Q: What does DFT-PBEsol give for titanite-type CaGe2O5 (space group C2/c)?
A: The conduction-band effective mass is 0.34 m0.

Q: What does SevenNet-l3i5 (machine-learned potential) give for Y2Pt4In3 (space group P-3m1) (remark: doubtful: it relaxed to a cell whose proportions differ from the given one's by over 8%)?
A: The minimum optical phonon frequency ω_min at the Γ point (imaginary modes negative) is -40.10 cm-1.

When MoO2 (P21/c) is measured, the volume is 10.96 Å³/atom (diffraction).
Q: What does SCAN+rVV10 give for MoO2 (space group #205)?
A: The average volume per atom is 10.4 Å³ per atom.

Q: What does DFT-HSE06 give for VGaO4 (space group #141)?
A: The formation enthalpy is -2.11 eV atom⁻¹.

Task: estimate the MACE-MPA-0 (machine-learned potential) result for GaInAg2O4 (space group #149).
Answer: shear sound speed (polycrystalline) 2.429 km/s and ΘD (elastic) 337.5 K

Q: What does DFT-HSE06 give for SnNi2Co2U (space group #44) (+3.6% equibiaxial strain in (100)) (remark: doubtful: the average over energy may be far from the value at the Fermi level itself, and can even change the other way)?
A: The average DOS within approximately ±0.2 eV of the Fermi level is 0.635 states/eV per atom.

Task: estimate the DFT-r2SCAN result for AgKRbSb (space group #187).
Answer: average volume per atom 34.6 Å³ per atom

Q: What does BEEF-vdW give for Zr2PdCu (space group P4/mmm) (+2% uniaxial strain along [110])?
A: The computed energy gap is 0.00 eV.

Q: What does DFT-PBEsol give for Au2CdTe2 (space group P21/m) (on the lattice of In2CdTe2)?
A: The computed energy gap is 0.00 eV.

Task: estimate the DFT-r2SCAN result for SbNi7O12 (space group Cm).
Answer: computed E_CBM − E_VBM over the mesh k-points only (may exceed the true Eg, taken as 0 if below 0.1 eV) 0.00 eV

Q: What does TPSS give for Ca2Si3O8 (space group #12) (remark: doubtful: it includes the strain energy of another functional's geometry)?
A: The formation enthalpy is -2.93 eV atom⁻¹.

Q: What does MS1 give for MnAg2BaTe4 (space group #23)?
A: The computed energy gap is 0.00 eV.

Task: estimate the PET-OMat-S (machine-learned potential) result for Co7Zr4Ge6 (space group #229).
Answer: formation enthalpy -0.60 eV atom⁻¹

Task: estimate the DFT-HSE06 result for AuCa2O2I (space group #166).
Answer: computed Eg^dir 3.843 eV and median photon energy hν for optical transitions 7.890 eV

Task: estimate the PET-OMat-S (machine-learned potential) result for Co6Hf4InMg3 (space group #6).
Answer: formation enthalpy -0.10 eV atom⁻¹

Q: What does DFT (LDA) give for Ni3IrGe2 (space group #156)?
A: The average DOS within approximately ±0.4 eV of the Fermi level is 0.604 states/eV per atom.

Task: estimate the DFT-r2SCAN result for Pb3AsClBr2 (space group #123).
Answer: D_calc 6.464 g/cc, mean nearest-neighbor separation 3.046 angstrom, a-axis lattice constant 6.093 angstrom, unit cell dimension c 6.172 angstrom and mean bond length between the Pb site and its 6 nearest neighbours 3.059 angstrom

Task: estimate the DFT-PBEsol result for ordered MgSe0.125Te0.875 (space group #25).
Answer: conduction-band effective mass 0.18 m0

Q: What does PET-OMAD-S (machine-learned potential) give for Ga2Al2B3As7 (space group R3m) (+1.5% biaxial strain in the (0001) plane)?
A: The average volume per atom is 19.1 Å³ per atom.

Q: What does DFT-HSE06 give for CuK5As2 (space group #166)?
A: The formation enthalpy is -0.40 eV atom⁻¹.

Q: What does DFT-HSE06 give for BiInCoNi3 (space group #187)?
A: The computed energy gap is 0.00 eV.

Task: estimate the DFT-r2SCAN result for VTi3O8 (space group #71) (+0.75% equibiaxial strain in (100)).
Answer: average volume per atom 10.4 Å³ per atom

Q: What does DFT-r2SCAN give for MgVBr6 (space group R-3) (-3% biaxial strain in the (0001) plane)?
A: The magnetization M is 0.12 Bohr magnetons per atom.

Q: What does DFT-HSE06 give for CsBrF6 (space group #166) (cell parameters taken from CsClF6)?
A: The photon energy at which the absorption coefficient reaches 10 μm⁻¹ is 5.263 eV, the reflectivity R(λ = 589 nm) is 5.840 %, the real part of the complex refractive index at 589 nm is 1.637, the imaginary part of the refractive index at 589 nm is 0.000, the real part of the complex refractive index at 193 nm is 1.043 and the imaginary part of the refractive index at 193 nm is 0.001.